{"formula": "CaSi2P2F2", "sg": "P3m1", "xc": "r2SCAN+rVV10", "formation enthalpy [eV per atom]": -1.86}
{"formula": "Na9GaS6 (sodium gallium sulfide)", "sg": "I-4", "xc": "r2SCAN meta-GGA", "computed band gap Eg [eV]": 3.00}
{"formula": "Rb2FeF6 (rubidium iron fluoride)", "sg": "I4/mmm", "xc": "r2SCAN+U", "formation enthalpy [eV per atom]": -2.66}
{"formula": "intermetallic CrIr2Pt", "sg": "P3121", "xc": "r2SCAN meta-GGA", "volumetric mass density [g/cm3]": 18.62, "E_hull (compound itself excluded from the hull) [meV per atom]": 29, "cohesive energy per atom [eV per atom]": 6.10, "DOS at the Fermi level [per eV per atom]": 0.69}
{"formula": "Cs2CaOsH6", "sg": "Fm-3m", "xc": "r2SCAN meta-GGA", "magnetic moment per atom [μ_B/atom]": 0.00}
{"formula": "Na5V3O8 (sodium vanadium oxide)", "sg": "P1", "xc": "r2SCAN+rVV10", "formation enthalpy [eV per atom]": -2.32}
{"formula": "Ca2AlTaO6", "sg": "P21/c", "xc": "HSE06 hybrid DFT", "mean atomic volume [Å3/atom]": 11.1}
{"formula": "LiEuH3 (lithium europium hydride)", "sg": "Pm-3m", "xc": "r2SCAN meta-GGA", "mean atomic volume [Å3/atom]": 10.3, "measured": "volume = 10.87 Å³/atom (diffraction)"}
{"formula": "ZnK2PH", "sg": "I4mm", "xc": "r2SCAN meta-GGA", "mean atomic volume [Å3/atom]": 29.8}
{"formula": "Li2MgMn3O6 (lithium magnesium manganese oxide)", "sg": "C2/m", "xc": "r2SCAN meta-GGA", "volumetric mass density [g/cm3]": 4.38, "E_hull (compound itself excluded from the hull) [meV per atom]": 71, "cohesive energy per atom [eV per atom]": 4.84}
{"formula": "KCdP (potassium cadmium phosphide)", "sg": "P4/nmm", "xc": "r2SCAN meta-GGA", "formation enthalpy [eV per atom]": -0.48}
{"formula": "CrB-type AlHf", "xc": "r2SCAN meta-GGA", "magnetic moment per atom [μ_B/atom]": 0.00}
{"formula": "CsRbK4P2 (cesium rubidium potassium phosphide)", "sg": "R-3m", "xc": "r2SCAN+rVV10", "formation enthalpy [eV per atom]": -0.35}
{"formula": "Na2Cr2TcO6", "sg": "Cm", "xc": "r2SCAN+U", "volumetric mass density [g/cm3]": 4.51, "E_hull (compound itself excluded from the hull) [meV per atom]": 16}
{"formula": "YW2B6 (yttrium tungsten boride)", "sg": "Immm", "xc": "DFT (PBE)", "magnetic moment per atom [μ_B/atom]": 0.00}
{"formula": "Y3Pt4Si4 (yttrium platinum silicide)", "sg": "Immm", "xc": "r2SCAN meta-GGA", "formation enthalpy [eV per atom]": -1.22}
{"formula": "LiMnMo2O8 (lithium manganese molybdenum oxide)", "sg": "P1", "xc": "r2SCAN+U", "magnetic moment per atom [μ_B/atom]": 0.00}
{"formula": "ScPtP", "sg": "P63mc", "xc": "DFT (PBE)", "volumetric mass density [g/cm3]": 8.77, "E_hull (compound itself excluded from the hull) [meV per atom]": 57, "cohesive energy per atom [eV per atom]": 5.58, "DOS at the Fermi level [per eV per atom]": 0.40}
{"formula": "Al3AsO6", "sg": "P21/m", "xc": "r2SCAN+rVV10", "magnetic moment per atom [μ_B/atom]": 0.00}
{"formula": "KPbF3 (potassium lead fluoride)", "sg": "R3c", "xc": "PBE0", "computed direct band gap [eV]": 6.44, "volumetric mass density [g/cm3]": 4.97, "E_hull (compound itself excluded from the hull) [meV per atom]": -5}
{"formula": "Mn2LiO2F3", "sg": "Cmcm", "xc": "r2SCAN+U", "maximum local moment m_max [Bohr magnetons]": 3.33, "net magnetization [T]": 0.00, "ferromagnetic stabilization energy relative to the lowest competing magnetic order [meV per magnetic atom]": -47}
{"formula": "Li2SnTeO6", "sg": "Pnn2", "xc": "DFT (PBE)", "formation enthalpy [eV per atom]": -1.56}
{"formula": "LiCoS2O8", "sg": "C2/m", "xc": "r2SCAN+U", "maximum local moment m_max [Bohr magnetons]": 3.02, "net magnetization [T]": 0.00, "ferromagnetic stabilization energy relative to the lowest competing magnetic order [meV per magnetic atom]": -18}
{"formula": "CeIrGe", "sg": "Pnma", "xc": "r2SCAN meta-GGA", "magnetic moment per atom [μ_B/atom]": 0.28}
{"formula": "Zn3Te2I2", "sg": "Fmm2", "xc": "r2SCAN+rVV10", "formation enthalpy [eV per atom]": -0.51}
{"formula": "quadruple perovskite Mn7BiO12", "sg": "Cm", "xc": "r2SCAN+U", "volumetric mass density [g/cm3]": 6.21, "E_hull (compound itself excluded from the hull) [meV per atom]": 32, "DOS at the Fermi level [per eV per atom]": 0.13}
{"formula": "LiMgN (lithium magnesium nitride)", "sg": "P42/mmc", "case": "start: r²SCAN", "xc": "GW (G₀W₀@r2SCAN)", "computed band gap Eg [eV]": 4.17, "measured": "LiMgN (alloy, Fm-3m): band gap = 3.3 eV"}
{"formula": "LiAuI4 (lithium gold iodide)", "sg": "C2/c", "xc": "HSE06 hybrid DFT", "computed direct band gap [eV]": 1.33}
{"formula": "IrP3H3", "sg": "C2/m", "xc": "HSE06 hybrid DFT", "computed direct band gap [eV]": 2.68}
{"formula": "CsClO4·H2O", "sg": "P21", "xc": "r2SCAN+rVV10", "mean atomic volume [Å3/atom]": 15.3}
{"formula": "BaAl2Se4 (barium aluminum selenide)", "sg": "P4/nbm", "xc": "DFT (PBE)", "mean atomic volume [Å3/atom]": 29.6}
{"formula": "Tl2BaCa(PO4)2", "sg": "P-3m1", "xc": "HSE06 hybrid DFT", "computed direct band gap [eV]": 5.20, "volumetric mass density [g/cm3]": 6.06}